DFT results

crystal & symmetry & system & method & result & observed \\
\hline
Pd3Ta & Pmmn & - & GGA-PBEsol & mean atomic volume 15.0 Å³ per atom & Pd3Ta (I4/mmm): volume = 15.01 Å³/atom (diffraction) \\
BaSiF6 (barium fluorosilicate) & Fm-3m & (110) face, film thickness 9.0 Å & HSE & calculated band gap Eg 6.68 eV & - \\
MgSO4 (magnesium sulfate) & I-4 & selenium replacing sulfur (Se_S), 1/4 substitution & r²SCAN & calculated largest energy gap near the Fermi level 5.399 eV; calculated energy gap between occupied and unoccupied states 5.399 eV & - \\
AgCu7 & P2/m & gold replacing copper (Au_Cu) (site 5 of 5), 1/28 substitution & r2SCAN+D3(BJ)-ATM & D(E) averaged from about 0.4 eV below to about 0.4 eV above EF 0.279 states/eV per atom & - \\